Calculated properties

formula; space group; case; observed; theory; remark; result
orthorhombic MgAlB4; Immm; mercury substituting for aluminum, 1-in-4 replacement; -; DFT-LDA; -; density of states within about 0.4 eV of the Fermi level 0.173 states/eV per atom
orthorhombic SnO; Pmn21; 2D sheet, N = 3 layers; SnO (P4/nmm): optical gap = 4.2 eV (nanostructure, 1 layer, electron energy-loss onset); HSE06@PBE; -; theoretical band gap 2.6 eV
tetragonal NaAlGe (100) surface; P4/nmm; 8.4 Å thick; -; r2SCAN meta-GGA; doubtful: it includes the strain energy of another functional's geometry; surface energy 0.6 J/m²
rhombohedral NaInO2; R-3m; -; band gap = 3.9 eV (rhombohedral delafossite, powder, diffuse reflectance spectroscopy); DFT-LDA; -; "theoretical widest gap near the Fermi level 1.979 eV; theoretical gap between filled and empty levels 1.979 eV"
BSb; -; neutral missing boron atom in a sheet, supercell of 32 atoms; -; HSEsol; doubtful: the k-points may have missed a band edge, or a crossing of bands; electron affinity 4.9 eV
rhombohedral PbHgTe2; R3m; 2D sheet, layer number N = 1; -; optB86b-vdW; -; mean electron mass 0.05 electron masses
cubic NaAu2; Fd-3m; neutral sodium antisite on the gold site, Na-rich limit, 24-atom supercell; -; GGA-PBEsol; doubtful: it includes the strain energy of another functional's geometry; defect formation energy -0.1 eV
orthorhombic KBiPb; Imma; -; -; GGA-PBEsol; doubtful: the k-mesh, or the interpolation on it, may be too coarse; energy of formation -0.3 eV per atom
tetragonal ordered Mg0.8Zn0.2O; I4/mmm; -; -; revPBE+D3(BJ); doubtful: it includes the strain energy of another functional's geometry; energy of formation -2.6 eV per atom
AlCu; R-3m; Zn substituting for Al, 1 in 16; -; DFT-LDA; -; density of states within about 0.4 eV of the Fermi level 0.317 states/eV per atom
monoclinic ordered InAl0.5Ga0.5MgO4; Pm; -; -; SevenNet-0 (machine-learned potential); -; bulk modulus 147 GPa
CuPt-ordered Ga2PAs; R3m; (11-20) surface, 3.9 Å film; -; revPBE; -; electron affinity 3.5 eV
trigonal Sr3TaNb2O9; P-3m1; -; -; GGA-PBE; doubtful: it includes the strain energy of another functional's geometry; energy of mixing from SrTaO3 and SrNbO3 in the Pm-3m structure -12.12 meV/atom
SrTe; -; (110) slab, ~9 Å thick, outermost Sr replaced by Pb; -; DFT-LDA; -; electron affinity 4.5 eV
MgZn2S2Se; P3m1; neutral Mg interstitial, under +1.5% of biaxial strain in the (0001) plane (on the ordered crystal's own axes), 24-atom cell, from the pure elements; -; PET-OMAD-S (machine-learned potential); -; defect formation energy 1.2 eV
TiGeSi; C2/c; (001) surface, 8.7 Å film; -; GGA-PBEsol; -; work function 3.9 eV
TiRuNiAl; P4mm; -; -; GGA-PBE; -; density of states within about 0.4 eV of the Fermi level 0.461 states/eV per atom
rhombohedral ordered Hg0.5Zn0.5S (11-20) surface; R3m; 4.0 Å thick; -; MACE-MPA-0 (machine-learned potential); -; surface energy 0.2 J/m²
rhombohedral ordered NiHf0.5Ti0.5O3; R3; chromium substituting for nickel (site 2 of 2), 1-in-8 replacement; -; GGA-PBE; doubtful; "net spin moment of the cell 16 μB; largest spin moment on one atom 2.365 μB"
Sr2MgWO6; I4/m; (100) surface, 8.4 Å film; -; GGA-PBE; -; electron affinity 3.4 eV
trigonal In2AlP2As; P3m1; neutral missing arsenic atom, supercell of 24 atoms; -; GGA-PBE; doubtful: the moment doesn't fit the electron count, so bands are partly filled on this k-mesh; theoretical gap between filled and empty levels 0.000 eV
rhombohedral LaYGeI2; R3m; 2D sheet, layer number N = 1; -; MACE-MPA-0+D3(BJ) (machine-learned potential); -; energy of formation -1.4 eV per atom
orthorhombic ordered Ge0.625Si0.375; Pmm2; neutral interstitial silicon, Si-rich limit, 32-atom supercell; -; r2SCAN meta-GGA; -; defect formation energy 4.5 eV
ThCr2Si2-type BaPd2As2; I4/mmm; yttrium substituting for barium, 1-in-5 replacement; -; GGA-PBEsol; -; density of states within about 0.4 eV of the Fermi level 0.425 states/eV per atom
willemite-II Si3N4; I-43d; carbon substituting for nitrogen, 1-in-16 replacement; -; MACE-MPA-0 (machine-learned potential); -; substitution energy 2.5 eV
NaCuSe; P4/nmm; neutral Xe interstitial, 24-atom cell; -; WC; -; theoretical gap between filled and empty levels 0.000 eV
monoclinic La2Y2N3F3; Pm; strontium substituting for lanthanum (next to 4 F and 3 N), 12.5% Sr-doped; -; HSE06 hybrid DFT; doubtful; "net spin moment of the cell 0.500 μB; largest spin moment on one atom 0.082 μB"
Mg3Zn2O5; R-3m; neutral Mg vacancy (site 2 of 2), 40-atom cell, from the pure elements; -; GGA-PBEsol; -; defect formation energy 8.2 eV
In3Ga3Sb2As4; Cm; -; -; GGA-PBEsol; -; energy of formation -0.2 eV per atom
trigonal InGaNAs; P3m1; -; -; GGA-PBEsol; -; "lattice constant a 3.716 Å; lattice constant c 12.63 Å"
trigonal ordered AlAs0.5Sb0.5 (11-20) surface; P3m1; 12.5 Å thick; -; GGA-PBEsol; -; theoretical band gap 0.9 eV
ScInAlN3; P3m1; neutral Sc vacancy, 24-atom cell, from the pure elements; -; GGA-PBE; doubtful: it includes the strain energy of another functional's geometry; defect formation energy 8.4 eV